Computed values

r²SCAN+rVV10 gives TaCr₂AlC₂ [P6₃/mmc] a V/N of 11.7 A^3/atom.

DFT (PBEsol) predicts that ordered Ti₀.₅Hf₀.₅Mn₂ [P-3m1] has a V/N of 12.8 A^3/atom.

MACE-MPA-0 (machine-learned potential) predicts that In₃AsSb₂ [P-3m1] (ordered, space group P3m1, 17% unlike pairs) (remark: doubtful: a label or description may not fit the structure that was computed) has a V/N of 26.9 A^3/atom.

DFT (PBEsol) predicts that PtIrNi [P3m1] has a V/N of 13.4 A^3/atom.

DFT-LDA predicts that V2PdAg [P4/mmm] has a V/N of 13.7 A^3/atom.

DFT (PBEsol) predicts that ordered Cs₀.₅K₀.₅ZnSb₀.₇₅P₀.₂₅ [Cm] (under uniaxial strain of +2.4% in the [001] direction) has a V/N of 31.5 A^3/atom.

rev-vdW-DF2 gives BI3 [P63/m] (at 8 GPa) a V/N of 26.7 A^3/atom.

PET-OMAD-S (machine-learned potential) gives InAlSe2 [Cm] a V/N of 25.7 A^3/atom.

Experimentally, unstrained Nb3Ir (Pm-3n) has a volume of 16.92 Å³/atom (diffraction). PET-OMAD-S (machine-learned potential) predicts that A15 Nb₃Ir (under uniaxial strain of +0.5% in the [111] direction) has a V/N of 16.7 A^3/atom.

rVV10 gives C₄H₆N₄O₃Se₂ [P-1] a V/N of 11.3 A^3/atom.

r2SCAN meta-GGA gives ordered Si₀.₅Sn₀.₅ [P4₁22] a V/N of 26.9 A^3/atom.

MACE-MPA-0 (machine-learned potential) gives TiRuIr₂ [P4/mmm] a V/N of 14.5 A^3/atom.

rev-vdW-DF2 gives GeIBr₂ [C2/m] a V/N of 37.8 A^3/atom.

SevenNet-l3i5 (machine-learned potential) gives NiCo₄Ge₂ [R-3m] (biaxial ε_∥ = -1.5%, (0001) plane) a V/N of 12.1 A^3/atom.

HISS predicts that LiScRhSb [F-43m] has a V/N of 16.1 A^3/atom.

HISS predicts that MgPt₄Ag [F-43m] has a V/N of 17.0 A^3/atom.